First-principles data

ordered Cs0.5Rb1.5PBr5 in Pmm2, no. 25, under an applied pressure of 0.5 GPa; r2SCAN; volume per atom 35.3 Å³ per atom
ZnMg2Ge2O7 in P-421m, no. 113; PBEsol; ΔEf -1.85 eV per atom
CO2-III in Cmce, -2.4% uniaxial strain along [100]; rev-vdW-DF2; effective mass of electrons 0.73 m₀
Hf5MoRu4 in P4/mmm; SevenNet-l3i5 (machine-learned potential); min. optical phonon freq. at Γ (imag. as negative) 30.58 1/cm
intermetallic HfZnPd6 in P4/mmm, no. 123; HSE03; calculated band gap Eg 0.00 eV
intermetallic MnFe2CoNi in P4mm, no. 99; PET-OMat-S (machine-learned potential); bulk modulus B0 128 GPa
calcium cadmium sulfide (Ca3CdS4) in Pmmm, no. 47; EV93 (remark: doubtful); effective mass of electrons 0.33 m₀
intermetallic MnFe in Cmmm, no. 65; r2SCAN (remark: doubtful: it relaxed to a cell whose proportions differ from the given one's by over 8%); bulk modulus B0 104 GPa
InNbO4 in P2/c, -2% biaxial strain in the (001) plane; MGGAC (remark: doubtful); harmonic mean of the directional hole effective masses 2.001 m₀
tantalum vanadium nitride (TaVN2) in P-3m1, no. 164; LAK; density of states within about 0.4 eV of the Fermi energy 0.434 states/eV per atom
intermetallic BaAuSn3 in I4mm, no. 107; HSE06; calculated band gap Eg 0.00 eV
intermetallic NiAg3Cu4 in Pmm2, no. 25; PBEsol; ΔEf 0.11 eV per atom
Pb3Cd2Se2Te3 in R3m; rSCAN; calculated minimum direct band gap 1.068 eV
AlGaNi2CoFeNb2 in Pmm2, no. 25; PBEsol; ΔEf -0.36 eV per atom
strontium palladium chloride (SrPdCl6) in R-3, no. 148; HSE06 (remark: doubtful: two programs disagree under PBEsol); νH 0.300; longitudinal sound velocity vl (polycrystalline) 3.233 km s⁻¹
ordered Ge0.5Si3.5C in Imm2, no. 44, +2.25% [010]/[001] shear strain; HSE06; calculated band gap Eg 0.00 eV
C2Cl6Se in P21/m, at 3 GPa; rev-vdW-DF2; calculated band gap Eg 1.21 eV
magnesium zinc mercury selenide (MgZnHg4Se6) in Cm, no. 8; PET-OMat-S+D3(BJ) (machine-learned potential); ΔEf -0.40 eV per atom
Li2GeTe3 in Cm, no. 8, ordered, space group Cm; PBEsol; volume per atom 26.4 Å³ per atom
CuCrO2 in P63/mmc, +0.75% biaxial strain in the (0001) plane; MACE-MPA-0 (machine-learned potential); volume per atom 11.6 Å³ per atom; vs experiment: unstrained CuCrO2 (P63/mmc): volume = 10.92 Å³/atom (diffraction)
KSiO2H in Cmcm, no. 63, lattice fixed to that of KCO2H; r2SCAN; calculated minimum direct band gap 2.334 eV
YPtPdIn in P63mc; PBEsol+DMFT; largest screened d-shell local moment in the paramagnetic phase 0.013 μ_B; maximum equal-time d-shell moment 0.710 μ_B; m*/m_band 1.003
manganese germanide (MnGe) in P213, no. 198; HSE06; density of states within about 0.2 eV of the Fermi energy 0.365 states/eV per atom; near-EF spin polarization -7.94 %; maximum local spin moment 3.118 μ_B; vs experiment: ordered moment = 1.83 μB (B20 cubic, for Mn, 10 K, neutron powder diffraction)
BaPdAgBiSb in Pma2; r2SCAN; distance from Pd to its farthest first-shell neighbor 2.842 Å